Simulation summary

Within r2SCAN+rVV10, Cs2AgTaSe4 (space group Imm2) is found to have a density of 5.27 g cm⁻³ and a cohesion energy of 4.10 eV/atom. Within r2SCAN+U, monoclinic manganic fluoride (space group C2/c) is found to have a volume of 12.7 Å^3/atom. Experiment gives it a volume of 12.55 Å³/atom (diffraction). tetragonal Ti2MoB2 (space group P4/mbm) was studied in r2SCAN meta-GGA, where its heat of formation equals -0.72 eV/atom. Within r2SCAN meta-GGA, trigonal Na2Sr2Ir2O9 (space group P321) is found to have a maximum local magnetic moment of 0.96 μ_B, a magnetisation μ_0M of 0.00 T and an energy gain of the FM state over the most stable alternative spin configuration of -156 meV per magnetic atom. tetragonal Mg2NiH6 (space group I4/mmm) was studied in r2SCAN meta-GGA, where its volume equals 7.2 Å^3/atom. orthorhombic Ca6Ag4Zn3 (space group Cmmm) was studied in r2SCAN meta-GGA, where its magnetic moment equals 0.00 μB per atom. Within r2SCAN meta-GGA, AgZnSi3As5 (space group P1) is found to have a density of 4.79 g cm⁻³, an energy relative to competing phases of 52 meV atom⁻¹ and a cohesion energy of 3.39 eV/atom. Within HSE06 hybrid DFT, rhombohedral Ba2Sr2P2Te (space group R-3m) is found to have a computed band gap of 2.15 eV. tetragonal LiMn2AgAs2 (space group P4222) was studied in r2SCAN meta-GGA, where its density equals 5.58 g cm⁻³, its energy relative to competing phases equals 43 meV atom⁻¹ and its cohesion energy equals 3.21 eV/atom. cubic thallous fluoride (space group Fm-3m) was studied in HSEsol, where its volume equals 21.2 Å^3/atom. Experimentally, TlF (Pma2) has a volume of 20.52 Å³/atom (diffraction). Within r2SCAN+rVV10, tetragonal aluminium metaphosphate (space group I-42d) is found to have a magnetic moment of 0.00 μB per atom. SiB2O5 (space group C2) was studied in DFT (PBE), where its heat of formation equals -2.52 eV/atom. Within r2SCAN meta-GGA, rhombohedral K3Cu3As2 (space group R-3m) is found to have a heat of formation of -0.39 eV/atom. Within r2SCAN+rVV10, tetragonal ThUPdPt5 (space group P4/mmm) is found to have a density of 17.85 g cm⁻³, an energy relative to competing phases of 17 meV atom⁻¹, a cohesion energy of 6.88 eV/atom and a density of states at the Fermi level of 0.51 per eV per atom. rhombohedral Rb2NdScSe4 (space group R-3m) was studied in r2SCAN+rVV10 (remark: 4f levels left out), where its computed band gap equals 1.86 eV. Within r2SCAN+rVV10, orthorhombic CsNaVSe3 (space group Cmcm) is found to have a heat of formation of -1.18 eV/atom.